DFT results

compound; symmetry; case; functional; remark; result; measured
tetragonal Hg2Zn5S7; I-4m2, no. 119; -; DFT (PBEsol); -; bulk modulus B_0 73 GPa; -
orthorhombic Au3Cd4; Immm, no. 71; -; PET-OMat-S (machine-learned potential); -; lowest optical phonon frequency at Γ (imaginary shown as negative) 38.21 cm^-1; -
tetragonal Au3Ni5; I-4m2, no. 119; spins ferromagnetic; BLYP; -; "N(E) within ~0.4 eV of E_F 1.459 states/eV per atom; spin polarization near the Fermi level -48.07 %; maximum local spin moment 0.495 μB"; -
rhombohedral V3Si2C2N3; R3m, no. 160; -; r2SCAN meta-GGA; doubtful; "density 5.127 g/cm³; mean nearest-neighbor separation 1.956 angstrom; a-axis lattice constant 2.902 angstrom; cell length c 36.65 angstrom; average distance from the Si site to its 6 nearest neighbors 2.026 angstrom"; -
orthorhombic Ba3Zn2Ge2; Immm, no. 71; -; DFT (PBEsol); without LO-TO splitting; highest Γ-point phonon frequency 180 cm^-1; -
InGaP2; P3m1; +1.5% biaxial strain in the (0001) plane, other dimensions held; GLLB-SC; -; direction-averaged hole mass m_h (harmonic mean) 0.230 m₀; -
ε-CoSi; -; +2% uniaxial strain along [111]; r2SCAN meta-GGA; -; atomic volume 10.6 Å³ per atom; -
beta-Nb2C; P-31m; -; PET-OMat-S (machine-learned potential); -; atomic volume 14.3 Å³ per atom; -
orthorhombic CdCu2O3; Pmmn, no. 59; on the lattice of SrCu2O3; PBEsol+DMFT; -; computed band-gap energy 1.64 eV; -
rhombohedral Co3GaVSe8; R3m, no. 160; -; DFT (PBEsol); -; atomic volume 18.5 Å³ per atom; -
rhombohedral Rb2Sn2O3; R-3m, no. 166; -; SevenNet-l3i5+D3(BJ) (machine-learned potential); -; atomic volume 23.2 Å³ per atom; volume = 23.07 Å³/atom (diffraction)
monoclinic ordered Ta0.5Nb0.5C; C2/m, no. 12; R-3m order; PET-OMAD-S (machine-learned potential); -; atomic volume 11.0 Å³ per atom; -
monoclinic Ni3Bi2Te2; C2/m, no. 12; -; MS-B86bl; doubtful: the average over energy may be far from the value at the Fermi level itself, and can even change the other way; N(E) within ~0.2 eV of E_F 0.587 states/eV per atom; -
SnBr2; Pnma; -; evGW@r²SCAN; -; computed band-gap energy 3.83 eV; band gap = 3.4 eV
layered perovskite Sr2Nb2O7; Cmc2_1, no. 36; -1.5% biaxial strain in the (001) plane; r2SCAN meta-GGA; -; "largest O–ligand distance in the first coordination shell 2.367 angstrom; strain perpendicular to the (001) plane 1.518 %"; -
orthorhombic Cd2Pb2SeTe3; Amm2, no. 38; -; r2SCAN meta-GGA; -; "direction-averaged hole mass m_h (harmonic mean) 0.582 m₀; optical transition energy (median) 3.924 eV"; -